{"compound": "intermetallic BaIr2RhGa4", "space_group": "R-3m", "system": "Pt replacing Ir, 1 in 8", "method": "PBEsol", "ΔE_sub [eV]": -0.72}
{"compound": "intermetallic YAl", "space_group": "Pm-3m", "system": "(110) surface, 10.1 Å film", "method": "vdW-DF3-opt1", "remark": "doubtful: it includes the strain energy of another functional's geometry", "surface energy per unit area [J/m²]": 1.28}
{"compound": "lanthanum copper phosphide (La2Cu2P3)", "space_group": "P-1", "system": "Sb replacing P (8-fold site), 1 in 12", "method": "LDA", "density of states within about 0.4 eV of the Fermi energy [states/eV per atom]": 0.176}
{"compound": "BaTiS4", "space_group": "C2/c", "system": "(001) surface, 13.9 Å film", "method": "PBEsol", "valence band maximum below the vacuum level [eV]": 5.20}
{"compound": "Ti6Ta2Mo", "space_group": "P-3", "system": "(11-20) surface, 15.7 Å film", "method": "r2SCAN-L", "work function φ [eV]": 3.50}
{"compound": "TiSn4S9Se", "space_group": "Cm", "method": "EV93", "average electron effective mass [mₑ]": 1.07}
{"compound": "kesterite-type copper zinc germanium sulfide", "system": "Mn replacing Zn, 1 in 5", "method": "r2SCAN", "lattice constant a [Å]": 5.310, "unit-cell edge length c [Å]": 10.57, "doped-site bond distance d_avg, averaged over the 4 nearest neighbours [Å]": 2.384, "per-atom volume change ΔV/V0 [%]": 0.511}
{"compound": "CuAl2-type iron digermanide", "measured": "ordered moment = 1 μB (for Fe, 4.2 K, approximate)", "method": "HSE03", "density of states within about 0.4 eV of the Fermi energy [states/eV per atom]": 0.287, "spin polarisation near the Fermi level [%]": 16.60, "maximum local spin moment [Bohr magnetons]": 2.703}
{"compound": "silver manganese chloride (Ag2MnCl5)", "space_group": "P1", "method": "HSE03", "remark": "doubtful", "calculated widest DOS gap near the Fermi level EF [eV]": 1.453}
{"compound": "niobium-germanium", "space_group": "Cmcm", "measured": "Nb3Ge (Pm-3n): volume = 17.25 Å³/atom (diffraction)", "method": "PBEsol", "mean atomic volume [Å³/atom]": 16.7}
{"compound": "Zr8C3N2", "space_group": "C2/m", "system": "(110) surface, 11.1 Å film", "method": "PET-OMat-S (machine-learned potential)", "surface energy per unit area [J/m²]": 1.68}
{"compound": "sodium tetrafluoroaluminate", "space_group": "Cmcm", "system": "(110) surface, 7.1 Å film", "method": "HSE06", "calculated lowest direct band-gap energy E_dir [eV]": 8.492}